MnSr2O3 [Pnma] was studied in r2SCAN+U, where its atomic volume equals 15.4 A^3/atom.

In experiments on GeSe (Pnma), the volume is 22.57 Å³/atom (diffraction). GeSe [P63mc] was studied in r2SCAN+rVV10, where its atomic volume equals 30.7 A^3/atom.

Within r2SCAN meta-GGA, Ta4Ir4Ba7KO24 [P-43m] is found to have an atomic volume of 13.2 A^3/atom.

Within r2SCAN+U+rVV10, W2V2O11 [C2/m] is found to have an atomic volume of 13.0 A^3/atom.

In the lab, BiNaO3 (R-3) shows a volume of 14.31 Å³/atom (diffraction). BiNaO3 [Pnma] was studied in r2SCAN meta-GGA, where its atomic volume equals 12.9 A^3/atom.

ZnHfP2 [P3m1] was studied in HSE06 hybrid DFT, where its atomic volume equals 19.7 A^3/atom.

Within r2SCAN meta-GGA, MoSi [P213] is found to have an atomic volume of 14.3 A^3/atom.

W4Ta3C2 [I4/mmm] was studied in r2SCAN meta-GGA, where its atomic volume equals 14.2 A^3/atom.